pyrite-type MnS<sub>2</sub> was studied in DFT (PBE), where its bulk modulus B equals 46 GPa. As measured, it has a bulk modulus of 76 GPa (hauerite, powder, isothermal, static compression).

CuRb<sub>2</sub>Cl<sub>4</sub> (No. 64) was studied in vdW-DF3-opt2, Reuss's bound, as under hydrostatic pressure, where its bulk modulus B equals 17 GPa.

brucite Mg(OH)2 (P-3m1) was studied in rVV10, Reuss's bound, as under hydrostatic pressure, where its bulk modulus B equals 49 GPa. Measurements on it find a bulk modulus of 42 GPa (quasi-hydrostatic compression).

rock-salt EuSe was studied in AM05, where its bulk modulus B equals 49 GPa. Measurements on it find a bulk modulus of 52 GPa (cubic).

Within vdW-DF3-opt2, Reuss's bound, as under hydrostatic pressure, CuCa<sub>2</sub>O<sub>3</sub> (No. 71) is found to have a bulk modulus B of 116 GPa.

Within hybrid DFT (HSE06), half-Heusler CoTiSb is found to have a bulk modulus B of 164 GPa.

perovskite TiYO<sub>3</sub> (No. 62) was studied in revPBE+D3, where its bulk modulus B equals 189 GPa. Experimentally, it has a bulk modulus of 163 GPa (orthorhombic perovskite (GdFeO3 type), 295 K, synchrotron powder XRD in diamond-anvil cell).

Within AM05, GdB6 (Pm-3m) is found to have a bulk modulus B of 173 GPa. Experiment gives it a bulk modulus of 190 GPa (single crystal, 298 K, X-ray compression).

Within vdW-DF-cx, Mg<sub>10</sub>Si<sub>3</sub>O<sub>18</sub>H<sub>4</sub> (No. 34) is found to have a bulk modulus B of 141 GPa. As measured, Mg10Si3O18H4 (superhydrous phase B, Pnnm) has a bulk modulus of 142.6 GPa (quartz pressure standard, diamond anvil cell).

half-Heusler BiPdGd was studied in optB86b-vdW, where its bulk modulus B equals 82 GPa.

CoSb3 (Im-3) was studied in r²SCAN+rVV10, where its bulk modulus B equals 96 GPa. Experiment gives it a bulk modulus of 84 GPa (skutterudite).

Cu was studied in PBEsol, Reuss's bound at 300 K, on the crystal relaxed again in that, where its bulk modulus B equals 158 GPa. When it is measured, the bulk modulus is 140 GPa (fcc).

galaxite (Al<sub>2</sub>MnO<sub>4</sub>) was studied in PET-OMat, Reuss's bound at 300 K, on a structure that the potential relaxed and DFT didn't, where its bulk modulus B equals 168 GPa. In experiments on it, the bulk modulus is 200 GPa (single crystal, Brillouin scattering).

InVO4 (Cmcm) was studied in vdW-DF3-opt2, where its bulk modulus B equals 80 GPa. In experiments on it, the bulk modulus is 69 GPa (CrVO4-type).

PbFCl-type BaClF was studied in rVV10, where its bulk modulus B equals 49 GPa. Experimentally, it has a bulk modulus of 44 GPa (single crystal, 298 K, ultrasonic pulse echo and Brillouin scattering).

orthorhombic Bi<sub>2</sub>S<sub>3</sub> was studied in r²SCAN0, where its bulk modulus B equals 28 GPa. In the lab, it shows a bulk modulus of 36.6 GPa.

Co<sub>2</sub>SiO<sub>4</sub> (No. 62) was studied in B3LYP, where its bulk modulus B equals 138 GPa. When it is measured, the bulk modulus is 148 GPa.

Within vdW-DF-cx, orthorhombic PbCsBr<sub>3</sub> is found to have a bulk modulus B of 17 GPa. In experiments on it, the bulk modulus is 15.5 GPa.

Within AFQMC, under hydrostatic pressure, alpha-CsCl (based on the r²SCAN-rVV10 crystal structure) (remark: in a supercell of 4 atoms, carried to the infinite crystal by the RPA) is found to have a bulk modulus B of 21 GPa. When it is measured, the bulk modulus is 18 GPa (CsCl structure, 298 K, adiabatic).

rock-salt YbS (Fm-3m) was studied in PET-OMat, Reuss's bound at 300 K, on a structure that the potential relaxed and DFT didn't, where its bulk modulus B equals 99 GPa. When YbS (Fm-3m) is measured, the bulk modulus is 72 GPa (powder, high-pressure X-ray diffraction).

dimorphite (As<sub>4</sub>S<sub>3</sub>) was studied in rVV10, where its bulk modulus B equals 14 GPa. Experimentally, it has a bulk modulus of 17 GPa (dimorphite, isothermal, static compression).

Within AM05, Co3O4 (Fd-3m) is found to have a bulk modulus B of 226 GPa. Experimentally, it has a bulk modulus of 190 GPa.

chalcopyrite CuAlS2 (I-42d) was studied in revPBE, where its bulk modulus B equals 74 GPa. In the lab, it shows a bulk modulus of 94 GPa (chalcopyrite).

Within PET-MAD, Reuss's bound at 300 K, on a structure that the potential relaxed and DFT didn't, AlB2-type HfB2 (P6/mmm) is found to have a bulk modulus B of 171 GPa. Measurements on it find a bulk modulus of 222 GPa.

orthorhombic ZnSb was studied in DFT (LDA), where its bulk modulus B equals 62 GPa. As measured, it has a bulk modulus of 54.75 GPa (single crystal, 300 K, Hill average of ultrasonic elastic constants).

zinc-blende HgSe (F-43m) was studied in revTPSS, where its bulk modulus B equals 46 GPa. Measurements on it find a bulk modulus of 50 GPa.

Within DFT (r2SCAN), MnB<sub>4</sub> (No. 14) is found to have a bulk modulus B of 280 GPa. As measured, it has a bulk modulus of 254 GPa (monoclinic, Peierls-distorted, synchrotron powder X-ray diffraction in diamond anvil cell).

Fe3Si (Fm-3m) was studied in optB86b-vdW, where its bulk modulus B equals 229 GPa.

Within DFT (LDA), dolomite (CaMgC<sub>2</sub>O<sub>6</sub>) is found to have a bulk modulus B of 108 GPa. Experiment gives CaMgC2O6 (R-3) a bulk modulus of 94.1 GPa (dolomite, single crystal, high-pressure single-crystal X-ray diffraction).

GaTi<sub>2</sub>N (No. 194) was studied in revPBE+D3, where its bulk modulus B equals 179 GPa. Measurements on it find a bulk modulus of 189 GPa (powder, synchrotron XRD in a diamond anvil cell to 50 GPa).

Ge was studied in DFT (r2SCAN), where its bulk modulus B equals 72 GPa. In experiments on it, the bulk modulus is 74 GPa (ultrasonic transit times to 6 GPa).

Within vdW-DF3-opt2, SrN<sub>2</sub>O<sub>6</sub> (No. 205) is found to have a bulk modulus B of 38 GPa. Measurements on it find a bulk modulus of 33.7 GPa (at 293 K).